## LaPd4Al in Cmmm, Sc on the La site, 1/6 substitution
HSE06 hybrid DFT results
DOS near E_F (about ±0.4 eV): 0.294 states/eV per atom

## LaNiIn in P31m, Zn substituting for In, 1 in 9
r2SCAN+SOC results
remark: doubtful: it includes the strain energy of another functional's geometry
substitution energy: 0.58 eV

## Fe4Pt3Cu2 in C2/m
DFT (PBEsol) results
magnetic moment: 1.35 μB/atom

## Ir2CoAl, (11-20) slab, thickness ≈ 8 Å, Ag substituted for the outermost Al
DFT-LDA results
magnetic moment: 0.32 μB/atom

## PbO in Pnma, 2D form, layer count 1
HSE06 hybrid DFT results
calculated direct gap E_g,dir: 3.442 eV
experiment: bulk PbO (P4/nmm): smallest direct gap = 2.84 eV (300 K, optical absorption)

## LiCdPSe4 in I-4, Pb on the Li site, 1/5 substitution
DFT (PBEsol) results
substitution energy: 2.75 eV

## Ba2SnBi2 in Cmc21, (100) facet, slab thickness = 9.4 Å
HSE06 hybrid DFT results
calculated bandgap energy: 0.76 eV

## TiTa2Te4 in C2/m, (110) facet, slab thickness = 3.5 Å
r2SCAN meta-GGA results
DOS near E_F (about ±0.2 eV): 0.398 states/eV per atom
electron spin polarization in an energy window around E_F: 88.43 %
maximum local spin moment: 1.557 Bohr magnetons

## WRh2 in I41/amd
r2SCAN meta-GGA results
formation energy per atom: -0.18 eV atom⁻¹

## BaSr3Ir2O9 in P-3m1
MACE-MPA-0 (machine-learned potential) results
elastic modulus C44: 49.78 GPa
maximum zone-centre phonon frequency ω_max of the modelled cell: 739.9 1/cm
ν_VRH: 0.276
v_L (polycrystal): 4.630 km/s
aggregate shear-wave velocity V_S: 2.576 km/s
Debye temperature Θ_D from the average sound velocity: 337.4 K

## alpha-TiCu4
EAM (force field) results
lowest Γ-point phonon frequency excluding acoustic modes (imaginary reported as negative): 137.6 1/cm

## Hf3Si3N8 in C2, neutral vacant Si site (site 2 of 2), cell size N_atoms = 28
HSE06 hybrid DFT results
remark: doubtful: the cell, or its vacuum, may be too small for this result
calculated largest gap near E_F: 1.591 eV
calculated E_LUMO − E_HOMO: 0.406 eV
total spin magnetic moment of the cell: 1.999 Bohr magnetons
maximum local spin moment: 0.346 Bohr magnetons

## CuMnBiSe3 in P21/m, (010) facet, slab thickness = 5.9 Å
HSE06 hybrid DFT results
remark: not the ground state
CBM depth below vacuum: 4.35 eV

## NaMn3O6 in C2/m, (010) surface, 8.4 Å film
HSE06 hybrid DFT results
ionisation energy: 6.37 eV

## Mn3Sb, (111) slab, ≈9-Å-thick layer
r2SCAN meta-GGA results
magnetic moment: 2.09 μB/atom

## BaSrNi4Zn6 in Amm2
PBEsol+DMFT results
largest screened d-shell local moment in the paramagnetic phase: 0.048 Bohr magnetons
instantaneous d-shell moment (maximum over sites): 0.907 Bohr magnetons
mass enhancement factor: 1.141